Simulation summary

| Crystal | Symmetry | System | Functional | Remark | Result | experiment |
|---|---|---|---|---|---|---|
| In$_{2}$AlAs$_{3}$(100) | I$\bar{4}$m2, No. 119 | film thickness 4.3 Å | DFT (PBE) | - | electron affinity (EA) 3.64 eV | - |
| CoPdNi | P3m1, No. 156 | neutral Pd monovacancy, 27 atoms/cell | DFT (PBEsol) | - | average displacement of first-nearest-neighbor atoms away from the defect site -0.032 Å; max. displacement of host atoms 0.058 Å | - |
| LaScSi$_{2}$O$_{7}$ | C2, No. 5 | neutral O monovacancy (site 2 of 4), vs. pure elements, 33 atoms/cell | r2SCAN meta-GGA | - | formation energy 6.37 eV | - |
| hexagonal La2O3 | P-3m1 | - | rVV10 | - | computed maximum bandgap in the neighbourhood of the Fermi energy 3.730 eV; computed ε(lowest unoccupied) − ε(highest occupied) 3.730 eV | band gap = 6.0 eV (approximate) |
| CSi$_{3}$ | P$\bar{4}$m2, No. 115 | neutral Si on the C site, 32 atoms/cell | DFT (PBEsol) | - | average displacement of first-nearest-neighbor atoms away from the defect site 0.346 Å; max. displacement of host atoms 0.348 Å | - |
| cesium hexabromoselenate(IV) | Fm$\bar{3}$m, No. 225 | (111) slab, film thickness 18.5 Å | DFT-LDA | doubtful: it includes the strain energy of another functional's geometry | γ$_{surf}$ 0.13 J/m2 | - |
| TiPtSe$_{2}$Te$_{2}$ | Cm, No. 8 | 2D form, 3L | DFT-LDA | - | density of states within about 0.2 eV of the Fermi energy 0.217 states/eV per atom | - |
| Ti2HfCN2 | P3m1 | - | revTPSS | - | density of states within about 0.4 eV of the Fermi energy 0.349 states/eV per atom | - |
| Nb$_{3}$CN$_{2}$ | Amm2, No. 38 | - | DFT (PBE) | - | crystallographic density D$_{x}$ 7.489 g/cm^3; mean NN distance 2.098 Å; unit-cell parameter a 2.928 Å; lattice parameter b 9.229 Å; lattice constant c 5.230 Å; average bond length from Nb to its 3 closest atoms 2.145 Å | - |
| W$_{3}$MoN$_{4}$ | P$\bar{6}$m2, No. 187 | C-for-N substitution (next to 6 W), sublattice concentration 1/12 | DFT (PBE) | - | ΔE$_{sub}$ -0.57 eV | - |
| W$_{4}$S$_{3}$Te$_{5}$ | P3m1, No. 156 | neutral Te monovacancy (site 3 of 5), 48 atoms/cell | rVV10 | - | average displacement of first-nearest-neighbor atoms away from the defect site -0.209 Å; max. displacement of host atoms 0.255 Å | - |
| SiGe | P$\bar{3}$m1, No. 164 | As-for-Ge substitution (next to 4 Si), sublattice concentration 1/16 | DFT-LDA | - | ΔE$_{sub}$ 0.46 eV | - |
| Pd$_{2}$GeSi | Pmn2$_{1}$, No. 31 | - | LAK | - | density of states within about 0.4 eV of the Fermi energy 0.251 states/eV per atom | - |
| NbAlMo(11$\bar{2}$0) | P3m1, No. 156 | film thickness 6.8 Å | DFT (PBEsol) | - | density of states within about 0.2 eV of the Fermi energy 0.831 states/eV per atom | - |
| Cs2Cu2TiSe4 | P42/mcm | Pt substituting for Cu, 1 in 8 | DFT (PBEsol) | - | unit-cell parameter a 5.811 Å; lattice constant c 14.14 Å; average distance from the impurity site to the 4 nearest atoms 2.503 Å; relative change in volume per atom 0.524 % | - |
| La$_{4}$Te$_{3}$SO$_{4}$ | Cm, No. 8 | - | DFT (PBE) | - | crystallographic density D$_{x}$ 6.258 g/cm^3; mean NN distance 2.485 Å; unit-cell parameter a 6.243 Å; lattice parameter b 14.09 Å; lattice constant c 6.240 Å; β angle of the conventional unit cell 90.98 ° | - |
| oP10-iron tetraboride | - | - | DFT (PBEsol) | - | V/N 7.1 Å³/atom | volume = 7.28 Å³/atom (diffraction) |
| tantalum monoboride | - | film, in (110) orientation,, ~11 Å thick, outermost Ta replaced by Hf | DFT (PBE) | - | density of states within about 0.2 eV of the Fermi energy 0.447 states/eV per atom | - |
| β-zirconium chloronitride | - | 2D form, 2L | optB88-vdW | - | ionization potential 6.94 eV | - |
| ZrNbC2 | R-3m | (10-10) surface, 3.7 Å film | DFT (PBEsol) | - | density of states within about 0.2 eV of the Fermi energy 0.320 states/eV per atom | - |
| TaPbS$_{2}$(11$\bar{2}$0) | P6$_{3}$/mmc, No. 194 | film thickness 8.2 Å | DFT-LDA | - | γ$_{surf}$ 1.37 J/m2 | - |
| gamma-CuTi-type TiAg(100) | - | film thickness 8.6 Å | r2SCAN meta-GGA | - | work function 3.57 eV | - |
| tantalum(IV) selenide | P6$_{3}$/mmc, No. 194 | 2D form, 4L | DFT-LDA | - | density of states within about 0.2 eV of the Fermi energy 0.821 states/eV per atom | - |
| magnesia(110) | - | film thickness 4.5 Å | LAK | - | computed band gap 1.76 eV | bulk MgO (NaCl type, Fm-3m): band gap = 8.0 eV |
| Rh2Al5 | P63/mmc | neutral Rh vacancy (9-fold site), 28-atom cell | DFT (PBE) | - | density of states within about 0.4 eV of the Fermi energy 0.219 states/eV per atom | - |
| Fe$_{2}$Ni$_{3}$Zn | P4/mmm, No. 123 | - | AM05 | - | density of states within about 0.4 eV of the Fermi energy 0.712 states/eV per atom; spin polarization P close to the Fermi level -31.91 %; max. atomic spin moment m$_{s}$ 2.627 μ_B | - |
| InSb$_{3}$Te$_{6}$ | - | 2D form | DFT-LDA | doubtful | electron affinity (EA) 4.89 eV | - |
| trogtalite (cobalt diselenide) | - | Cl-for-Se substitution, 12.5% Cl substitution | r2SCAN meta-GGA | - | density of states within about 0.4 eV of the Fermi energy 0.387 states/eV per atom; spin polarization P close to the Fermi level 57.93 %; total magnetic moment per cell 3.153 μ_B; max. atomic spin moment m$_{s}$ 0.993 μ_B | - |
| ZnSiO3 | R32 | Fe substituting for Si, 1 in 8 | DFT (PBEsol) | - | total magnetic moment per cell 1.999 μ_B; max. atomic spin moment m$_{s}$ 1.709 μ_B | - |
| HfZr$_{3}$O$_{4}$S$_{2}$Te$_{2}$ | P1, No. 1 | - | DFT-LDA | - | electron effective mass m* 0.89 m₀ | - |
| GeSb$_{2}$S$_{2}$Te$_{2}$ | R3m, No. 160 | - | HSE06 hybrid DFT | - | computed band gap 1.01 eV | - |
| Si$_{4}$Ge$_{3}$C | P$\bar{4}$3m, No. 215 | neutral Ge on the C site, 64 atoms/cell | DFT (PBEsol) | - | density of states within about 0.4 eV of the Fermi energy 0.097 states/eV per atom | - |